DFT results

Within PET-OMat-S+D3(BJ) (machine-learned potential), monoclinic C8Si7Sn (Cm) is found to have a Hill-averaged shear modulus GH of 163.8 GPa, a Hill Young's modulus EH of 386.9 GPa, a νH of 0.181, a hardness (Vickers, empirical estimate) of 24.73 GPa, a longitudinal wave velocity of the polycrystalline aggregate of 10.37 km s⁻¹ and a S-wave velocity of the polycrystalline material of 6.471 km s⁻¹.
orthorhombic GaIn2P3 (Imm2) (+1.6% [010] uniaxial strain, lateral dimensions fixed) was studied in PBE, where its harmonic average of the effective mass of holes over crystal directions equals 0.151 m_e.
Cd5S2Se2Te (I-4m2) (+1.5% biaxial strain in the (100) plane, other dimensions held) was studied in PBEsol, where its strain energy equals 3.821 meV/atom and its mean in-plane normal stress in the tension-positive convention equals 1.673 GPa.
monoclinic B3Fe4 (C2/c) was studied in SevenNet-0 (machine-learned potential), where its Hill-averaged shear modulus GH equals 93.30 GPa, its Hill Young's modulus EH equals 249.7 GPa, its νH equals 0.338, its longitudinal wave velocity of the polycrystalline aggregate equals 7.372 km s⁻¹, its S-wave velocity of the polycrystalline material equals 3.644 km s⁻¹ and its Debye temperature from elastic constants equals 593.6 K.
tetragonal CdCo2Ti2 (P4/mbm) was studied in PBE, where its volume per atom equals 14.6 Å3/atom.
In4SeS3 (P1) (+1.5% biaxial strain in the (001) plane, other dimensions held) was studied in PBEsol+D3, where its harmonic average of the effective mass of holes over crystal directions equals 0.372 m_e.
tetragonal As2O2Sr2Zn3 (I4/mmm) was studied in PBEsol, where its formation energy equals -1.34 eV/atom.
Within PBE, tetragonal Mo2TaW2 (I4/mmm) is found to have a volume per atom of 16.4 Å3/atom.
Within WC, tetragonal HfO4Zr (P-4m2) (+3% [001] uniaxial strain, lateral dimensions fixed) is found to have a harmonic average of the effective mass of holes over crystal directions of 1.304 m_e.
In experiments on Al3Ta (I4/mmm), the volume is 15.75 Å³/atom (293 K, diffraction). Within MACE-MPA-0 (machine-learned potential), D022 Al3Ta is found to have a volume per atom of 15.3 Å3/atom.
monoclinic MoNiSi4Ti2 (Pm) (shear strain of +4.5% between the [010] and [001] directions) was studied in PBEsol, where its DOS within ~0.2 eV of EF equals 0.385 states/eV per atom, its strain energy equals 13.37 meV/atom and its shear stress σs equals 6.840 GPa.
tetragonal B2Cr2Mn (P4/mbm) was studied in MACE-MPA-0 (machine-learned potential) (remark: not the ground state), where its Hill-averaged shear modulus GH equals 187.6 GPa, its Hill Young's modulus EH equals 455.6 GPa, its C11 equals 541.6 GPa, its C12 equals 139.9 GPa, its C13 equals 177.3 GPa and its C33 equals 351.9 GPa.
tetragonal CuI2Li (P4/mmm) was studied in SevenNet-l3i5 (machine-learned potential), where its Hill-averaged shear modulus GH equals 11.48 GPa, its Hill Young's modulus EH equals 30.93 GPa, its C11 equals 55.70 GPa, its C12 equals 19.54 GPa, its C13 equals 28.67 GPa and its C33 equals 40.30 GPa.
TiNbRu4Al2 (P4/mmm) was studied in PBEsol, where its volume per atom equals 14.0 Å3/atom.
Within PBEsol, tetragonal Co2Mo2Ni (I4/mmm) is found to have a DOS within ~0.2 eV of EF of 1.113 states/eV per atom, a spin polarization P close to the Fermi level of -54.88 % and a maximum spin magnetic moment on a single atom of 1.088 Bohr magnetons.
monoclinic Al2As5Ga2In (Cm) (biaxially strained by +2% in the (001) plane) was studied in HSE06@PBE, where its calculated minimum direct band gap equals 1.232 eV.
monoclinic CdMn4O8V (C2) was studied in PBE+U, where its volume per atom equals 12.5 Å3/atom.
Within HSE03, spinel Cr2FeO4 is found to have a maximum spin magnetic moment on a single atom of 3.334 Bohr magnetons.
2H-CuGaO2 (P63/mmc) (biaxially strained by -1.5% in the (0001) plane) was studied in PBE, where its min. optical phonon freq. at Γ (imag. as negative) equals 52.68 cm-1.
Within PBE+U, Sr4Y2Ni2O9 (Fmmm) is found to have a formation energy of -2.72 eV/atom.
Measurements on unstrained AuIn2 (Fm-3m) find a band gap of 0 eV (a metal, no gap). Within LDA, blue gold (AuIn2) (biaxially strained by -1% in the (001) plane) is found to have a calculated band-gap energy of 0.00 eV.
monoclinic CoF5Sr (C2/c) was studied in PBE+U, where its lattice parameter a equals 9.390 Å, its cell length b equals 6.753 Å, its lattice parameter c equals 7.925 Å and its lattice parameter β (conventional cell) equals 114.9 deg.
rhombohedral C5Hf2Ti2W (R3m) (+1.5% uniaxial strain parallel to [1-100]) was studied in PBEsol, where its lattice parameter a equals 3.165 Å, its lattice parameter c equals 38.23 Å, its theoretical density equals 10.55 g/cm^3, its average distance from each atom to its closest neighbor equals 2.196 Å, its distance from tungsten to the closest atom in its first coordination shell equals 2.178 Å and its longest W bond length in the first coordination shell equals 2.205 Å.
Within SevenNet-0 (machine-learned potential), orthorhombic B4GeZn (Pmmm) (remark: doubtful: it relaxed to a cell whose proportions differ from the given one's by over 8%) is found to have a formation energy of 0.44 eV/atom.
Within HSE06, a two-dimensional crystal of Cl2Pb (ε_biax = +3% in plane) is found to have an E_vac − E_CBM of 3.92 eV.
A sheet of BiSbSTe2 was studied in PBEsol, where its lattice parameter a equals 4.156 Å, its average distance from each atom to its closest neighbor equals 2.908 Å and its thickness between the outermost atoms equals 7.183 Å.
Measurements on unstrained AgHgAsS3 (Cc) find an optical gap of 1.9 eV (at an unstated temperature). AgHgAsS3 (Cc) (+1% biaxial strain in the (001) plane, other dimensions held) was studied in HSE06@PBE, where its calculated band-gap energy equals 2.01 eV.
monoclinic C6Ti5V (C2/m) was studied in PBE, where its formation energy equals -0.88 eV/atom.
monoclinic Si2TiW (Pm) (-0.8% uniaxial strain parallel to [100]) was studied in PBE, where its calculated band-gap energy equals 0.00 eV.
Within PBE, tetragonal HfS4Ti (P-4m2) (remark: doubtful: the gap is so narrow that the bands may be inverted) is found to have a harmonic average of the effective mass of holes over crystal directions of 0.279 m_e.
trigonal HfS6Sn2 (P-3m1) (biaxially strained by -2% in the (0001) plane) was studied in r²SCAN+D3(BJ), where its me* equals 0.52 m_e.
Within PBE, orthorhombic CN3Nb3V (Pmm2) (-2% uniaxial strain parallel to [010]) is found to have a longest Nb bond length in the first coordination shell of 2.276 Å and an avg. transverse strain εT of 0.478 %.